Crystal, Symmetry, System, Functional, Remark, Result, measured
cubic Br3 Co1 Cs1, "Pm-3m, No. 221", -, PET-OMat-S (machine-learned potential), not the ground state, Hill-averaged shear modulus G_H 12.12 GPa; isotropic Young's modulus in the Voigt–Reuss–Hill (VRH) scheme 31.69 GPa; highest zone-center phonon frequency of the computed cell 157.2 cm^-1; Poisson's ratio ν_H in the Hill approximation 0.307, -
orthorhombic Co5 Ta2 W1, "Pmmm, No. 47", -, rMS-RPBEl, -, calculated band gap E_g 0.00 eV, -
YMnFeGe2, I-4m2, +1.5% biaxial strain in the (001) plane, HISS, -, calculated band gap E_g 0.00 eV, -
trigonal ordered BaCl1.5Br0.5, "P-3m1, No. 164", -, SCAN0, -, calculated band gap E_g 5.97 eV, -
orthorhombic Ba2 Hf1 S1 Se1 Te2, "Immm, No. 71", "+1.6% biaxial strain in the (010) plane, other dimensions held", GGA-PBEsol, -, E_strain 5.237 meV per atom; avg. in-plane stress (+ = tension) 1.752 GPa, -
triclinic Cd4 S4 Se1 Zn1, "P1, No. 1", "-1.5% uniaxial strain along [010], other dimensions held", Stillinger-Weber (force field), -, E_strain 2.011 meV per atom; uniaxial tensile stress (negative in compression) -1.779 GPa, -
orthorhombic ordered Ta0.5Nb0.5Mo, "Pmmm, No. 47", -, r²SCAN, -, calculated band gap E_g 0.00 eV, -
Ag3Cd2AsO6, C2/m, -, r²SCAN+D3(BJ), -, calculated minimum direct energy gap 0.516 eV, -
tetragonal zirconium silicon sulfide (ZrSiS), "P4/nmm, No. 129", -3% biaxial strain in the (110) plane, GGA-PBEsol, without LO-TO splitting, highest-frequency Γ mode without LO–TO splitting 442 cm^-1, "unstrained ZrSiS (tetragonal PbFCl-type, P4/nmm): highest zone-centre phonon 347 cm⁻¹ (single crystal, 300 K, Raman spectroscopy)"
cubic In2 Sn1, "Fm-3m, No. 225", on the lattice of In2Ge, DFT-LDA, -, calculated band gap E_g 0.00 eV, -
trigonal Ag1 F6 K1 Pt1, "P312, No. 149", +1% biaxial strain in the (0001) plane, r²SCAN, -, E_onset (α = 10 μm⁻¹) 2.477 eV; optical reflectivity at a wavelength of 589 nm 7.874 %; refractive index n (λ = 589 nm) 1.780; Im(ñ) at 589 nm 0.000; refractive index n (λ = 193 nm) 1.487; Im(ñ) at 193 nm 0.617, -
Ge2H6O2S, Cmcm, -0.75% uniaxial strain along [010], rVV10, -, volume per atom 13.6 Å^3/atom, -